DFT results

[PET-OMat-S (machine-learned potential)] HfNiGe (F-43m), -3.6% biaxial strain in the (001) plane, other dimensions held: strain energy per atom = 50.91 meV per atom, average in-plane stress (σxx + σyy)/2 (tensile > 0) = -14.82 GPa
[GGA-PBEsol] CoTi2 (Fm-3m): volume per atom = 15.6 Å3/atom [expt.: CoTi2 (Fd-3m): volume = 12.70 Å³/atom (diffraction)]
[GGA-PBEsol] hcp Y (P6_3/mmc), pressurized to 1 GPa: elastic tensor component C13 = 27.17 GPa, elastic tensor component C33 = 88.05 GPa, elastic tensor component C44 = 26.07 GPa, Poisson's ratio νH in the Hill approximation = 0.251, longitudinal sound velocity vl (polycrystalline) = 4.083 km/s, transverse elastic wave velocity in the polycrystal = 2.355 km/s [expt.: Y (P63/mmc) at ambient pressure: C13 = 20 GPa, C33 = 76.9 GPa, C44 = 24.31 GPa, transverse speed of sound = 2.52 km/s; Y (hcp, P63/mmc) at ambient pressure: Poisson's ratio = 0.265 (production-grade metal); Y (α, P63/mmc) at ambient pressure: longitudinal speed of sound = 4280 m/s]
[GGA-PBE] InAlP2 (P3m1): hole effective mass (harmonic mean over directions) = 0.289 m0